crystal	symmetry	case	theory	remark	result	lab value
AgPd7	Fm-3m	-	PBEsol+DMFT	-	largest long-lived d-shell local moment in the paramagnetic state 0.128 μB; maximum instantaneous local moment of a d shell 0.722 μB; m*/m_band 1.257	-
LiHgBr3	C2/m	-0.5% biaxial strain in the (001) plane	CHGNet 0.3.0+D3(BJ) (machine-learned potential)	-	minimum optical phonon frequency ω_min at the Γ point (imaginary modes negative) 16.66 cm-1	-
C3GeSi4	P-43m	-	DFT (r2SCAN)	without LO-TO splitting	highest-frequency Γ mode without LO–TO splitting 665 cm-1	-
CuGaIrZn	F-43m	-	r²SCAN+rVV10+SOC	-	mean atomic volume 13.3 Å3/atom	-
BaO	P63/mmc	-	hybrid DFT (HSE06)	doubtful: it includes the strain energy of another functional's geometry	heat of formation -2.54 eV atom⁻¹	BaO (NaCl type, Fm-3m): formation enthalpy = -2.868 eV/atom (298 K)
Co2GaLa	R-3m	-	DFT (r2SCAN)	without LO-TO splitting	highest-frequency Γ mode without LO–TO splitting 280 cm-1	-
GeO4Ti	I4_1/a	-	DFT (r2SCAN)	-	low-frequency dielectric constant 27.2	-
Ni2Pt3Ru	P3m1	-	DFT (PBEsol)	-	minimum optical phonon frequency ω_min at the Γ point (imaginary modes negative) 37.25 cm-1	-
As2In6P3Sb	C2/m	-	PET-OMat-S (machine-learned potential)	-	mean atomic volume 23.4 Å3/atom	-
H2SeSr2	I4/mmm	-	DFT (PBEsol)	-	calculated E_g (direct) 2.218 eV	-
GeP4SiZn2	I-4	-	DFT (r2SCAN)	-	heat of formation -0.35 eV atom⁻¹	-
MgNScZr2	P4/mmm	-	PET-OMat-S (machine-learned potential)	-	B_0 112 GPa	-
C2NbSc	R-3m	-	DFT (r2SCAN)	-	ρ(300 K) 26.0 μΩ·cm	-
HfTi2SnC4	P3m1	-	TASK	-	calculated bandgap energy 1.33 eV	-
SnSr4Te5	I4/mmm	-	r²SCAN+SOC	-	calculated E_g (direct) 0.919 eV	-
O2TeY2	I4/mmm	+0.8% biaxial strain in the (110) plane	DFT (PBEsol)	-	out-of-plane strain ε_⊥ for the (110) orientation -0.412 %	-
Cd5HgS3Se3	P3m1	-	DFT (r2SCAN)	-	calculated density 5.577 g/cm3; average nearest-neighbour interatomic distance 2.590 angstrom; lattice constant a 4.252 angstrom; cell parameter along the c axis 20.83 angstrom; mean bond length between the Cd site and its 4 nearest neighbours 2.609 angstrom	-
I6K2ScTl	R3	-	DFT (PBEsol)	without LO-TO splitting	highest-frequency Γ mode without LO–TO splitting 191 cm-1	-
Cu2NiSn2	P-6m2	-	DFT (r2SCAN)	-	minimum optical phonon frequency ω_min at the Γ point (imaginary modes negative) 86.30 cm-1	-
Cs2CaBrClI2	Immm	-	PET-OMat-S (machine-learned potential)	-	Voigt–Reuss–Hill shear modulus 5.83 GPa; modulus of elasticity (Hill average) 15.14 GPa; maximum phonon frequency at Γ (simulation cell) 220.8 cm-1; enthalpy of mixing ΔH_mix from the I4/mmm end members Cs2CaCl2I2 and Cs2CaBr2I2 0.527 meV/atom; isotropic Poisson ratio (VRH) 0.298; longitudinal wave velocity of the polycrystalline aggregate 2.379 km/s	-
CdH2O2	Cm	+1% biaxial strain in the (001) plane	DFT (r2SCAN)	-	lattice constant a 6.640 angstrom; b lattice parameter 10.33 angstrom; cell parameter along the c axis 3.419 angstrom; calculated density 4.837 g/cm3; average nearest-neighbour interatomic distance 1.230 angstrom; shortest Cd–neighbor distance in the first coordination shell 2.258 angstrom	CdH2O2 (Cm): b = 10.223 Å (X-ray diffraction, on the paper's own axes); unstrained CdH2O2 (γ, monoclinic Im, Cm): density = 4.81 g/cm³ (powder, directly measured density, not X-ray)
O4SiSn	P1	-	MACE-MPA-0+D3(BJ) (machine-learned potential)	-	enthalpy of mixing ΔH_mix from the I-4 end members SnO2 and SiO2 5.533 meV/atom	-
Ge3O8Si	P-4	+1.2% biaxial strain in the (001) plane	DFT (PBEsol)	-	E_strained − E_unstrained 0.508 meV/atom; mean in-plane normal stress in the tension-positive convention 0.435 GPa	-
Cd5Se2Te4Zn	P3m1	-	LC-ωPBE	-	calculated E_g (direct) 5.529 eV	-